Within PBE+D3(BJ), Cu5ZnS4Te2 (P3m1) is found to have an electronic density of states near the Fermi level (within about 0.4 eV) of 0.416 states/eV per atom.

ordered InP0.8As0.2(11-20) (R3m, No. 160) (8.5 Å film) was studied in LDA (remark: doubtful: it includes the strain energy of another functional's geometry), where its E_surf equals 0.73 J m⁻².

chalcopyrite InAgS2(1 1 0) (I-42d, No. 122) (4.1 Å film) was studied in PBEsol+D3(BJ), where its EA equals 4.15 eV.

Cd_Ga in GaNaSi2O6 clinopyroxene (1 in 4) was studied in PBE (remark: doubtful: a missing or small moment may come from starting with too little spin, or none), where its total spin magnetic moment of the cell equals 0.000 μB and its max. atomic spin moment ms equals 0.000 μB.

FeSe(10-10) (P6_3/mmc, No. 194) (12.9 Å film) was studied in MACE-MPA-0 (machine-learned potential), where its E_surf equals 0.44 J m⁻².

The (10-10) surface of Re2C (P63/mmc) (5.0 Å film) was studied in PBE, where its electronic density of states near the Fermi level (within about 0.2 eV) equals 0.674 states/eV per atom.

A neutral Ga vacancy in Ti2GaC MAX phase (P63/mmc) (32-atom cell, from the pure elements) was studied in PBEsol, where its energy of formation equals 2.90 eV.

Experiment gives TiS (P-6m2) a = 3.287, c = 3.21 Å (powder). Experiment gives TiS (P63/mmc) a density of 4.46 g/cm³. Within PBE, TiS (P-6m2, No. 187) is found to have a unit-cell edge length a of 3.267 Å, a unit-cell edge length c of 3.220 Å, a ρ_calc of 4.460 g/cm^3, a mean nearest-neighbour (NN) spacing of 2.480 Å and a shortest interatomic distance d_min of 2.480 Å.

Within PET-OMat-S (machine-learned potential), GaAl3As3Bi(11-20) (R3m, No. 160) (10.3 Å film) is found to have an E_surf of 0.47 J m⁻².

Within PBEsol, Cd2Mg5Zn3Te10 (Pm) is found to have an average nearest-neighbor distance around Zn (CN = 4) of 2.662 Å and an average nearest-neighbor distance around Mg (CN = 4) of 2.782 Å.

Within HSE06, the (11-20) surface of ilmenite-type MgSnO3 (R-3) (8.0 Å film) is found to have an ionization energy of 7.84 eV.

Measurements on bulk As2Se3 (P21/c) find a band gap of 1.8 eV. A sheet of As2Se3 (P21/c) (1 layer) was studied in PBE+D3(BJ), where its theoretical band gap equals 1.45 eV.

FeAuTe2(10-10) (P-3m1, No. 164) (7.2 Å film) was studied in PW91 (remark: doubtful), where its electronic density of states near the Fermi level (within about 0.2 eV) equals 1.073 states/eV per atom.

Ga_Sc (q = 0) in GaInSc2O6 (P-3m1, No. 164) (30-atom cell, from the pure elements) was studied in SevenNet-l3i5 (machine-learned potential), where its energy of formation equals 3.62 eV.

Bi_Ge in ZrGeO4 (P4/nbm, No. 125) (1 in 4) was studied in PBE, where its total spin magnetic moment of the cell equals 0.968 μB and its max. atomic spin moment ms equals 0.183 μB.

AlGa2As2Sb (Pmn2_1, No. 31) was studied in PET-OMAD-S (machine-learned potential), where its GH equals 35.11 GPa, its Hill-averaged Young's modulus equals 87.95 GPa, its Poisson's ratio from the Hill-averaged bulk and shear moduli equals 0.252, its hardness (Vickers, empirical estimate) equals 5.302 GPa, its aggregate compressional wave velocity VP equals 4.638 km/s and its transverse sound velocity vt of the polycrystalline aggregate equals 2.669 km/s.

Within PBEsol, RuRe(10-10) (R-3m, No. 166) (3.9 Å film) is found to have an electronic density of states near the Fermi level (within about 0.2 eV) of 1.320 states/eV per atom.

Within PBE, Ta_Mo in ordered W0.5Mo0.5O3 (P4mm, No. 99) (1 in 4) is found to have a unit-cell edge length a of 5.368 Å, a unit-cell edge length c of 4.032 Å, a ⟨dNN⟩ (dopant site, 5-fold coordination) of 1.942 Å and a volume change per atom of 0.539 %.

Within PET-OMAD-S (machine-learned potential), the (11-20) surface of B2NP (R3m) (7.2 Å film) is found to have an E_surf of 0.81 J m⁻².

Within r2SCAN, Si substituting for In in Sc3InGa2N6 (Cm) (1 in 4) (remark: doubtful: it includes the strain energy of another functional's geometry) is found to have a substitution energy of -0.32 eV.

Within PBE, the (001) surface of NaHg (Cmcm) (10.7 Å film) is found to have a WF of 2.87 eV.

Within HSE06, Pb_Sc in ScRbO2 (P6_3/mmc, No. 194) (under -4.5% of biaxial strain in the (0001) plane, 1 in 8) is found to have a theoretical maximum gap around the Fermi energy of 1.891 eV and a theoretical HOMO-LUMO gap of 0.000 eV.

The (11-20) surface of AlBiO3 (R-3) (5.0 Å film) was studied in HSE03, where its theoretical Eg (direct) equals 3.818 eV.

Within r2SCAN, the (111) surface of diamond-cubic Ge (Fd-3m) (13.1 Å film, hydrogen-capped) is found to have an ionization energy of 4.54 eV.